stishovite (SiO2) (P4_2/mnm), neutral interstitial oxygen (O_i), 24-atom cell
functional: HSE06@PBE
computed widest gap near the Fermi level: 7.911 eV
computed gap between filled and empty levels: 7.911 eV
expt.: undoped SiO2 (P42/mnm): optical gap 8.75 eV (single crystal, 290 K, optical absorption threshold)

SrCd2As2 (P-3m1), substitutional scandium impurity at the strontium site (ScSr), under +1.2% of biaxial strain in the (0001) plane (on the ordered crystal's own axes), 1 in 6
functional: PBE
computed widest gap near the Fermi level: 0.284 eV
computed gap between filled and empty levels: 0.000 eV

ScAlO3 (R3c), Sn substituting for Al, 1 in 8
functional: LDA
computed widest gap near the Fermi level: 3.528 eV
computed gap between filled and empty levels: 0.059 eV

Rb4Pd3Ni3S8 (C2), substitutional chromium impurity at the nickel site (CrNi) (site 3 of 3), 1 in 6
functional: PBE
computed widest gap near the Fermi level: 0.260 eV
computed gap between filled and empty levels: 0.260 eV

Sn3N4 (P31c)
functional: r2SCAN
computed widest gap near the Fermi level: 0.700 eV
computed gap between filled and empty levels: 0.700 eV
expt.: Sn3N4 (γ, spinel, Fd-3m): band gap 1.6 eV (direct, approximate)

SiC (P-6m2)
functional: LDA
computed widest gap near the Fermi level: 1.601 eV
computed gap between filled and empty levels: 1.601 eV
expt.: SiC (8-layer polytype, P63mc): band gap 2.8 eV (optical)

WTe2, In substituting for W in a sheet, 1 in 12
functional: PBE
computed widest gap near the Fermi level: 0.245 eV
computed gap between filled and empty levels: 0.000 eV

CrSi2 (P6_422), neutral missing chromium atom (VCr), 27-atom cell
functional: HSEsol
remark: doubtful: the step to a band edge, which was taken from another method's bands, may not hold here
computed widest gap near the Fermi level: 0.241 eV
computed gap between filled and empty levels: 0.241 eV
expt.: undoped CrSi2 (C40 hexagonal, P6222): band gap 0.35 eV (indirect)

8H-ZnS (P63mc)
functional: r2SCAN
computed widest gap near the Fermi level: 2.737 eV
computed gap between filled and empty levels: 2.737 eV
expt.: band gap 3.83 eV (8H)

ScGaAl2O6 (R3), substitutional silicon impurity at the gallium site (SiGa), 1 in 4
functional: HSE06
remark: doubtful: the moment doesn't fit the electron count, so bands are partly filled on this k-mesh
computed widest gap near the Fermi level: 6.375 eV
computed gap between filled and empty levels: 0.000 eV
net spin moment of the cell: 0.750 μB
largest spin moment on one atom: 0.185 μB

rutile GeO2 (P4_2/mnm), neutral missing oxygen atom (VO), 24-atom cell
functional: HSE06@PBE
computed widest gap near the Fermi level: 1.885 eV
computed gap between filled and empty levels: 1.885 eV
expt.: undoped GeO2 (rutile, P42/mnm): band gap 4.68 eV

GeSi2N4 (Imma)
functional: HSE06@PBE
computed widest gap near the Fermi level: 3.144 eV
computed gap between filled and empty levels: 3.144 eV